DFT results

Sn2P2Se6 (tin selenohypodiphosphate) (No. 14); r2SCAN+rVV10; formation energy from the elements -0.29 eV/atom
Au2Y5 (No. 15); r2SCAN, with independent particles; extinction coefficient κ of the film at a wavelength of 248 nm 1.40; n_film(248 nm) 1.67
xenotime-type scandium phosphate; r2SCAN with the gap of HSE06, with independent particles; extinction coefficient κ of the film at a wavelength of 193 nm 0.00; n_film(193 nm) 2.18
Cd4MgSe5 (No. 156); HSE06; formation energy from the elements -0.89 eV/atom
Al10Si2O19 (No. 6); r2SCAN; incompressibility 125 GPa; vs observed: Al5SiO9.5 (alloy, mullite, Pbam): bulk modulus 169.4 GPa (single crystal, 298 K, derived from single-crystal elastic constants, Brillouin spectroscopy)
KPO2F2 (Pnma); HSE06; calculated E_g (direct) 7.42 eV
SrZnO2 (Pnma); HSE06; calculated E_g (direct) 3.90 eV; vs observed: SrZnO2 (Pnma): band gap 3.95 eV (nanostructure, optical absorption edge)
AgRh2Ba6 (No. 12); r2SCAN; magnetic moment 0.00 Bohr magnetons per atom
Ba3Pd4As4 (Pmmm); r2SCAN; formation energy from the elements -0.98 eV/atom
GaFeMn (No. 194); r2SCAN; rigidity modulus 80 GPa; Young's modulus E 203 GPa
ThBa3Te7 (No. 44); phonons at Γ and the response to a field (r2SCAN+rVV10); ε_s (AMSET input) 14.0; effective PO phonon energy ħω_PO 15 meV
Hf4RhHg (P4/mmm); PBEsol; magnetic moment 0.00 Bohr magnetons per atom
Li2MnPt9 (P4/mmm); r2SCAN; magnetic moment 0.00 Bohr magnetons per atom
VHfO4 (No. 13), temperature: 300, grain: 20; r2SCAN+U (remark: without scattering by spins); r2SCAN+U Boltzmann-transport lattice thermal conductivity κ_l along the highest-κ direction at 300 K 9.69 W/m-K; κ_l,avg (300 K, isotopically pure, BTE, r²SCAN+U) 8.30 W/m-K; lattice thermal conductivity along the a axis at 300 K from the Boltzmann transport equation with r2SCAN+U 9.54 W/m-K; κ_lat,b (300 K, BTE, r²SCAN+U) 6.02 W/m-K; c-axis lattice thermal conductivity at 300 K from the Boltzmann transport equation with r2SCAN+U 9.22 W/m-K
GaAlAsP (R3m), temperature: 300; r2SCAN; lattice contribution to the c-axis thermal conductivity at 300 K from Boltzmann transport theory at the r2SCAN level 38.83 W/m-K
W2Sr3O9 (No. 15), (113) surface plane; r2SCAN; valence band maximum below the vacuum level 6.90 eV
SmRbS2 (No. 166); r2SCAN; volume 28.7 Å3/atom; vs observed: volume 28.34 Å³/atom (293 K, diffraction)
CdCu2SiTeSe3 (No. 8); Boltzmann equation in r2SCAN+rVV10; off-diagonal share of the lattice thermal conductivity at 300 K from r2SCAN Boltzmann transport 3.24 %; ratio of maximum to minimum directional lattice thermal conductivity at 300 K from the Boltzmann transport equation with the r2SCAN functional 1.20; r2SCAN BTE phonon thermal conductivity κ_ph in the direction of poorest heat conduction at 300 K 2.92 W/m-K; r2SCAN Boltzmann-equation mean phonon linewidth relative to frequency at 300 K 3.17 %; directionally averaged lattice thermal conductivity κ_L at 300 K from the r2SCAN phonon BTE 3.27 W/m-K; direction-averaged lattice thermal conductivity κ_L for 20 nm grains at 300 K from dispersion-corrected r2SCAN 0.931 W/m-K
SnHgSr (No. 194); r2SCAN+rVV10; volume 30.0 Å3/atom
MgB4 (Pnma); DD-RSH-CAM; calculated difference between the lowest direct and fundamental band gaps (E_dir − E_g) in DD-RSH-CAM 0.40 eV
Zr8C4N (No. 166); r2SCAN; rigidity modulus 99 GPa; Young's modulus E 248 GPa
Bi4In4K3 (No. 71); PBEsol; electrical resistivity of a square nanowire 8 nm wide at 300 K 75.9 micro-ohm cm
InCa2Ge2 (No. 127); r2SCAN, with independent particles; extinction coefficient κ of the film at a wavelength of 365 nm 2.75; n_film(365 nm) 2.17
PrAlO3 (R-3c); r2SCAN; formation energy from the elements -3.56 eV/atom